{"formula": "ZnGeN2", "sg": "Pmc21", "measured": "ZnGeN2 (Pna21): band gap = 3.4 eV (photoluminescence)", "xc": "r²SCAN", "calculated energy gap [eV]": 1.76}
{"formula": "TiMo3B8", "sg": "P-6m2, No. 187", "xc": "r²SCAN", "calculated energy gap [eV]": 0.00}
{"formula": "Sc2O2Te", "sg": "P63/mmc, No. 194", "xc": "HSE", "calculated energy gap [eV]": 0.54}
{"formula": "Sc3S4", "sg": "Fd-3m, No. 227", "xc": "r²SCAN", "calculated energy gap [eV]": 0.00}
{"formula": "Ta2VBi", "sg": "Cm, No. 8", "xc": "r²SCAN+rVV10", "calculated energy gap [eV]": 0.00}
{"formula": "Li5AlS4", "sg": "Pnma, No. 62", "xc": "r²SCAN", "calculated energy gap [eV]": 3.67}
{"formula": "orthorhombic LiGaS2", "measured": "optical gap = 4.02 eV (at 80 K, from a Tauc plot of absorption, on a single crystal)", "xc": "r²SCANh", "calculated energy gap [eV]": 4.33}
{"formula": "SrCuIn5", "sg": "I4mm, No. 107", "xc": "r²SCAN", "calculated energy gap [eV]": 0.00}